Calculated properties

Na$_3$S$_2$O (space group P3, no. 143)
functional: GGA-PBEsol
frequency of the highest optical mode at Γ in the computed cell: 706.9 cm-1
mixing energy relative to NaO and NaS in the P-62m structure: -41.17 meV per atom

Ba-Sn compound Ba$_5$Sn$_3$ (space group Fmmm, no. 69), substitutional gallium on the tin site (8-fold site), substitution level 1/12
functional: GGA-PBE
remark: doubtful: it includes the strain energy of another functional's geometry
substitutional energy: 1.23 eV

BN (space group P-6m2, no. 187), sheet, 1-layer
functional: optB86b-vdW
calculated minimum direct band gap: 4.693 eV
lab value: BN (hexagonal (h-BN), P63/mmc): smallest direct gap = 6.4 eV (film, 300 K, photocurrent spectroscopy)

PbBeAsP (space group R3m, no. 160)
functional: PET-OMAD-S (machine-learned potential)
remark: doubtful: the cell and its end members may not have kept one structure
mixing energy relative to BePbAs$_2$ and BePbP$_2$ in the R3m structure: 17.50 meV per atom